DFT results

According to r2SCAN+U+rVV10, CoSb2O6 in P42/mnm has a maximum on-site magnetic moment of 2.61 μB, a magnetisation μ0M of 0.00 T and an energy change from FM to the most stable non-FM ordering of -4 meV per magnetic atom. As measured, CoSb2O6 (P42/mnm) has an ordered moment of 3.3 μB (for Co, give or take 0.2, extrapolated to 0 K, by neutron diffraction).
At the DFT-r2SCAN level, KMn2AsS in I4mm shows a maximum on-site magnetic moment of 3.90 μB, a magnetisation μ0M of 0.00 T and an energy change from FM to the most stable non-FM ordering of -498.2 meV per magnetic atom.
At the DFT-r2SCAN level, TlV2NSe2 in P4/mmm shows a maximum on-site magnetic moment of 1.26 μB, a magnetisation μ0M of 0.00 T, a spin polarization ratio at the Fermi energy (absolute value) of 0.0 % and an energy change from FM to the most stable non-FM ordering of -33 meV per magnetic atom.
According to r2SCAN+rVV10, NiHf2Te2 in I4/mmm, tetragonal has a maximum on-site magnetic moment of 0.56 μB, a magnetisation μ0M of 0.00 T, a spin polarization ratio at the Fermi energy (absolute value) of 0.0 % and an energy change from FM to the most stable non-FM ordering of -4.9 meV per magnetic atom.
At the DFT-r2SCAN level, BiNiSe in P2_13, cubic (remark: the magnetic order is undecided) shows a maximum on-site magnetic moment of 0.14 μB, a magnetisation μ0M of 0.02 T, a spin polarization ratio at the Fermi energy (absolute value) of 32 % and an energy change from FM to the most stable non-FM ordering of 0.0 meV per magnetic atom.
At the r2SCAN+U level, NaCdMoF6 in P321 (remark: the magnetic order is undecided) shows a maximum on-site magnetic moment of 1.76 μB, a magnetisation μ0M of 0.09 T and an energy change from FM to the most stable non-FM ordering of 0.0 meV per magnetic atom.
According to DFT-PBE, U3Si in Cmcm, orthorhombic has a maximum on-site magnetic moment of 0.94 μB, a magnetisation μ0M of 0.00 T, a spin polarization ratio at the Fermi energy (absolute value) of 0.0 % and an energy change from FM to the most stable non-FM ordering of -6 meV per magnetic atom.
At the DFT-r2SCAN level, CoBeB in Cmcm, orthorhombic shows a maximum on-site magnetic moment of 0.54 μB, a magnetisation μ0M of 0.00 T, a spin polarization ratio at the Fermi energy (absolute value) of 0.0 % and an energy change from FM to the most stable non-FM ordering of -8 meV per magnetic atom.
According to DFT-r2SCAN, U5P2S3 in R-3m, rhombohedral has a maximum on-site magnetic moment of 2.26 μB, a magnetisation μ0M of 0.69 T, a spin polarization ratio at the Fermi energy (absolute value) of 17 % and an energy change from FM to the most stable non-FM ordering of 11 meV per magnetic atom.
According to DFT-r2SCAN, Mo3MnCo2B4 in Pmm2, orthorhombic has a maximum on-site magnetic moment of 2.80 μB, a magnetisation μ0M of 0.21 T, a spin polarization ratio at the Fermi energy (absolute value) of 7 % and an energy change from FM to the most stable non-FM ordering of 154.4 meV per magnetic atom.
At the r2SCAN+U level, CrVMoO6 in Pmn2_1, orthorhombic shows a maximum on-site magnetic moment of 2.38 μB, a magnetisation μ0M of 0.63 T and an energy change from FM to the most stable non-FM ordering of 9 meV per magnetic atom.
According to DFT-r2SCAN, Ba2TaMoO6 in R-3m, rhombohedral has a maximum on-site magnetic moment of 1.34 μB and a magnetisation μ0M of 0.00 T.
According to DFT-r2SCAN, Y2Fe3Co in R-3m, rhombohedral has a maximum on-site magnetic moment of 2.68 μB, a magnetisation μ0M of 0.81 T, a spin polarization ratio at the Fermi energy (absolute value) of 16 % and an energy change from FM to the most stable non-FM ordering of 99 meV per magnetic atom.
At the DFT-r2SCAN level, Rb2NaFe3O6 in I2_12_12_1, orthorhombic shows a maximum on-site magnetic moment of 3.50 μB, a magnetisation μ0M of 0.00 T and an energy change from FM to the most stable non-FM ordering of -439 meV per magnetic atom.
According to DFT-r2SCAN, K2CuFe(CN)6 in P-1, triclinic (remark: the magnetic order is undecided) has a maximum on-site magnetic moment of 0.70 μB, a magnetisation μ0M of 0.05 T and an energy change from FM to the most stable non-FM ordering of 0.0 meV per magnetic atom.
At the r2SCAN+U level, Ca14Fe4O19 in C2/m shows a maximum on-site magnetic moment of 3.68 μB and a magnetisation μ0M of 0.00 T.
According to r2SCAN+U, Ba2YCrO6 in Fm-3m, cubic has a maximum on-site magnetic moment of 0.99 μB, a magnetisation μ0M of 0.08 T and an energy change from FM to the most stable non-FM ordering of 5 meV per magnetic atom.
At the DFT-r2SCAN level, Cr2S3 in Pbcn, orthorhombic shows a maximum on-site magnetic moment of 2.79 μB and a magnetisation μ0M of 0.84 T. Experiment gives Cr2S3 (hexagonal) an ordered moment of 2.1 μB (for Cr, neutron diffraction).
At the r2SCAN+rVV10 level, Li2CrTcO4 in Cm, monoclinic shows a maximum on-site magnetic moment of 2.37 μB, a magnetisation μ0M of 0.16 T and an energy change from FM to the most stable non-FM ordering of -16 meV per magnetic atom.
According to DFT-r2SCAN, AgFe3Se5 in Cm, monoclinic has a maximum on-site magnetic moment of 3.43 μB, a magnetisation μ0M of 0.00 T and an energy change from FM to the most stable non-FM ordering of -434 meV per magnetic atom.
According to DFT-r2SCAN, Ca3CoMn6O16 in Cm has a maximum on-site magnetic moment of 2.55 μB, a magnetisation μ0M of 0.00 T and an energy change from FM to the most stable non-FM ordering of -19.1 meV per magnetic atom.
At the DFT-r2SCAN level, double perovskite La2NiMnO6 in P2_1/c, monoclinic shows a maximum on-site magnetic moment of 2.63 μB, a magnetisation μ0M of 0.50 T and an energy change from FM to the most stable non-FM ordering of 28 meV per magnetic atom. In the lab, La2NiMnO6 (P21/c) shows a saturation moment per atom of 0.439 μB (polycrystal, 5 K, magnetization up to 5 T). In the lab, La2NiMnO6 (double perovskite) shows an ordered moment of 3 μB (ceramic, for Mn, neutron diffraction).
According to DFT-r2SCAN, Ti2Mn2AlC3 in P6_3/mmc, hexagonal has a maximum on-site magnetic moment of 2.07 μB, a magnetisation μ0M of 0.00 T, a spin polarization ratio at the Fermi energy (absolute value) of 0.0 % and an energy change from FM to the most stable non-FM ordering of -38 meV per magnetic atom.
According to r2SCAN+U, Pb2FeO2(PO4) in Cmcm has a maximum on-site magnetic moment of 3.95 μB, a magnetisation μ0M of 0.00 T and an energy change from FM to the most stable non-FM ordering of -2 meV per magnetic atom.
According to r2SCAN+U, NaMn2F5 in Cmcm, orthorhombic has a maximum on-site magnetic moment of 4.20 μB, a magnetisation μ0M of 0.00 T and an energy change from FM to the most stable non-FM ordering of -8 meV per magnetic atom.
According to DFT-r2SCAN, Gd6ReC3 in C2/m has a maximum on-site magnetic moment of 6.99 μB, a magnetisation μ0M of 2.20 T and a spin polarization ratio at the Fermi energy (absolute value) of 77 %.
According to r2SCAN+U+rVV10, K3Fe2Cl7F2 in Cm has a maximum on-site magnetic moment of 3.86 μB, a magnetisation μ0M of 0.00 T and an energy change from FM to the most stable non-FM ordering of -58.6 meV per magnetic atom.
According to DFT-r2SCAN, UTiO4 in P2/c, monoclinic has a maximum on-site magnetic moment of 1.60 μB.
According to r2SCAN+U, BaMnFe3O7 in Cc, monoclinic has a maximum on-site magnetic moment of 3.92 μB, a magnetisation μ0M of 0.00 T and an energy change from FM to the most stable non-FM ordering of -240 meV per magnetic atom.
According to DFT-PBE, ZnNi2O4 in I4_1/amd, tetragonal has a maximum on-site magnetic moment of 0.78 μB, a magnetisation μ0M of 0.33 T, a spin polarization ratio at the Fermi energy (absolute value) of 100 % and an energy change from FM to the most stable non-FM ordering of 4 meV per magnetic atom.
At the DFT-r2SCAN level, A-site-ordered perovskite NdCu3Ru4O12 (remark: 4f moments left out) shows a maximum on-site magnetic moment of 0.83 μB, a magnetisation μ0M of 0.23 T and a spin polarization ratio at the Fermi energy (absolute value) of 100 %.
At the r2SCAN+U+rVV10 level, MoCl2 in C2/m shows a maximum on-site magnetic moment of 2.82 μB and a magnetisation μ0M of 0.59 T.